First-principles data

| crystal | symmetry | case | experiment | functional | remark | result |
|---|---|---|---|---|---|---|
| orthorhombic Sr$_{2}$CuO$_{3}$ (distrontium copper trioxide) | Immm, orthorhombic | - | optical gap = 1.5 eV (roughly, the absorption edge, at an unstated temperature) | RPBE+U | - | calculated band gap 0.00 eV |
| orthorhombic BiVN$_{2}$F$_{2}$ | Cmmm, orthorhombic | (010) slab, 7.5 Å film | - | GGA-PBE | - | density of states within about 0.2 eV of the Fermi level 0.463 states/eV per atom; largest spin moment on one atom 0.518 μB |
| Bi2VAsO8 | C2 | Pb substituting for Bi (site 2 of 2), 1 in 4 | - | GGA-PBE | - | calculated widest gap near the Fermi level 1.861 eV; calculated gap between filled and empty levels 0.000 eV |
| monoclinic ordered Mg$_{0.25}$Zn$_{0.75}$O | Cm, monoclinic | (010) slab, 8.2 Å film | - | GGA-PBE | - | ionization energy 5.89 eV |
| monoclinic ordered Ge$_{0.5}$Si$_{0.5}$P | Cm, monoclinic | ultrathin sheet, 1 layer | - | PBE+D3(BJ) | - | ionization energy 5.69 eV |
| LaYO3 | P3m1 | (11-20) surface, 7.6 Å film | - | DFT-LDA | - | electron affinity 1.60 eV |
| hexagonal ordered In$_{0.5}$Ga$_{0.5}$Se | P6$_{3}$mc, hexagonal | point defect Br$_{Se}$ (next to 3 Ga), under -1.5% of biaxial strain in the (0001) plane, 6.25% Br | - | PBE+D3(BJ) | - | lattice constant a 3.831 Å; lattice constant c 16.57 Å; mean distance from the doped site to its 3 nearest neighbours 2.666 Å; change in volume per atom 0.270 % |
| hexagonal TiMoTe$_{4}$ | P$\bar{6}$m2, hexagonal | point defect As$_{Te}$ (next to 3 Ti), 1 in 16 | - | MACE-MPA-0 (machine-learned potential) | doubtful: it includes the strain energy of another functional's geometry | substitution energy 0.55 eV |
| BiSbO$_{2}$Br$_{2}$ | - | ultrathin sheet | - | rSCAN | doubtful: it includes the strain energy of another functional's geometry | energy of mixing from BiOBr and SbOBr as such sheets -20.28 meV/atom |
| orthorhombic LaTiSi$_{2}$ | Pmc2$_{1}$, orthorhombic | point defect Nb$_{Ti}$, 25% Nb | - | GGA-PBE | - | lattice constant a 3.732 Å; lattice constant b 6.314 Å; lattice constant c 7.208 Å; mean distance from the doped site to its 6 nearest neighbours 2.685 Å; change in volume per atom -0.097 % |
| trigonal ordered ZnSe$_{0.5}$Te$_{0.5}$ | P3m1, trigonal | (11$\bar{2}$0) slab, 4.1 Å film | - | PW91 | - | ionization energy 5.81 eV |
| rhombohedral TiSiC$_{2}$ | R3m, rhombohedral | neutral point defect O$_{i}$, 28-atom cell, from the pure elements | - | GGA-PBEsol | - | formation energy -1.37 eV |
| WZ gallium monoarsenide | - | - | GaAs (zincblende, F-43m): band gap = 1.4 eV | GGA-PBE | - | calculated band gap 0.57 eV |
| cubic B$_{4}$PN$_{3}$ | P$\bar{4}$3m, cubic | - | - | MACE-MPA-0+D3(BJ) (machine-learned potential) | - | volume 7.5 Å³ per atom |
| MgRuSn4 | I4/mcm | - | - | GGA-PBE | - | density of states within about 0.4 eV of the Fermi level 0.237 states/eV per atom |
| chalcopyrite copper indium disulfide | - | (110) slab, 7.9 Å film | CuInS2 (I-42d): ionisation energy = 5.05 eV | GGA-PBE | - | ionization energy 5.12 eV |